First-principles data

Compound; Space group; System; Theory; Remark; Result; observed
Pt3TeSSe4; Cm, No. 8; bismuth replacing selenium (site 1 of 4), 1 in 12; r²SCAN+D3(BJ); -; density of states within about 0.4 eV of the Fermi level 0.215 states/eV per atom; -
PdInSn; P3m1, No. 156; neutral tin antisite on the indium site, 27-atom cell, from the pure elements; PBE; -; formation energy 0.0 eV; -
Mg2SnSiN4; Pm, No. 6; -; PET-OMAD-S (machine-learned potential); -; energy of mixing from MgSnN2 and MgSiN2 in the R3m structure 22.90 meV/atom; -
GaAl3O6; R3, No. 146; neutral hydrogen interstitial, 40-atom cell, from the pure elements; revPBE; doubtful: it includes the strain energy of another functional's geometry; formation energy 4.0 eV; -
A15 Ti3Ir; -; cobalt replacing iridium, 1 in 8; LAK; -; density of states within about 0.4 eV of the Fermi level 1.127 states/eV per atom; -
C54 titanium disilicide; Fddd, No. 70; -; PET-OMAD-S (machine-learned potential); -; volume 14 Å³ per atom; volume 14.14 Å³/atom (diffraction)
NiCuAl3; P-3m1, No. 164; lithium replacing copper, 1 in 6; SCAN; doubtful: it includes the strain energy of another functional's geometry; substitution energy 1.0 eV; -
YSc3In2N6; Pmm2, No. 25; neutral scandium vacancy (site 3 of 3), 24-atom cell; PBEsol; -; "mean outward shift of the defect site's first shell of neighbours 0.199 Å; largest shift of a host atom 0.250 Å"; -
(100) SnSiGe2 surface; Pmn21, No. 31; 10.3 Å film, hydrogen-capped; r²SCAN; -; ionization potential 4.6 eV; -
GeSi3; Cm, No. 8; antimony replacing silicon (site 6 of 9), 1 in 18; PET-MAD-S 1.6 (machine-learned potential); -; substitution energy 0.8 eV; -
In4N3P; P-43m; neutral P interstitial, 32-atom cell, from the pure elements; SevenNet-l3i5+D3(BJ) (machine-learned potential); -; formation energy 1.0 eV; -
BaGa2H2; P-3m1; Al substituting for Ga, 1 in 12; PBEsol; -; substitution energy 0.2 eV; -
(110) RuCuAl2 surface; P4/mmm, No. 123; 8.6 Å film; PBE; doubtful: it includes the strain energy of another functional's geometry; surface energy 1.5 J/m²; -
Cd5S2SeTe2; Cm; As substituting for Te (site 2 of 2), 1 in 6; LDA; doubtful; "net spin moment of the cell 0.277 μB; largest spin moment on one atom 0.048 μB"; -
(100) rock salt germanium telluride surface; -; 12.0 Å film; PBE; -; electron affinity 3.7 eV; GeTe (R3m): electron affinity 4.2 eV (2e+20 carriers per cm³, from Al-Al2O3-GeTe junction, tunnelling)
Zr2Ni; I4/mcm, No. 140; -; PBEsol; -; density of states within about 0.2 eV of the Fermi level 1.026 states/eV per atom; -